At the r2SCAN level, Ca2BeN2 (calcium beryllium nitride) [C2/m, No. 12] shows a cell volume per atom of 14.4 Å3/atom. At the HSE06 level, Cs24Cr7WO28 (cesium chromium tungsten oxide) [P1, No. 1] shows a cell volume per atom of 24.7 Å3/atom. As measured, MoCoB (Pnma) has a volume of 10.26 Å³/atom (diffraction). According to r2SCAN, MoCoB (molybdenum cobalt boride) [Pnma, No. 62] has a cell volume per atom of 10.1 Å3/atom. At the r2SCAN level, the Mg-Pd-Sn compound Mg2Pd5Sn [Pbam, No. 55] shows a cell volume per atom of 15.8 Å3/atom. Measurements on TiSi2 (Fddd) find a volume of 14.14 Å³/atom (diffraction). At the r2SCAN level, C40 titanium disilicide [P6222, No. 180] shows a cell volume per atom of 14.0 Å3/atom. At the r2SCAN level, Sc2Hf3N4 (scandium hafnium nitride) [C2/m, No. 12] shows a cell volume per atom of 12.8 Å3/atom. According to r2SCAN, SrPtGe3 (strontium platinum germanide) [I4mm, No. 107] has a cell volume per atom of 20.6 Å3/atom. According to r2SCAN, Ce2NiGe3 [P6/mmm] has a cell volume per atom of 21.3 Å3/atom. At the r2SCAN level, Ba2AgInO4 (barium silver indium oxide) [P4/mmm, No. 123] shows a cell volume per atom of 18.6 Å3/atom. When NaTi2O4 (Pnma) is measured, the volume is 10.51 Å³/atom (diffraction). According to r2SCAN, CaFe2O4-type NaTi2O4 has a cell volume per atom of 10.4 Å3/atom. According to r²SCANh, WCd7Zn8Sn16Sb32 [P-4] has a cell volume per atom of 33.0 Å3/atom. According to r²SCAN+rVV10, CuCd2InS4 (copper cadmium indium sulfide) [I-42m, No. 121] has a cell volume per atom of 22.9 Å3/atom.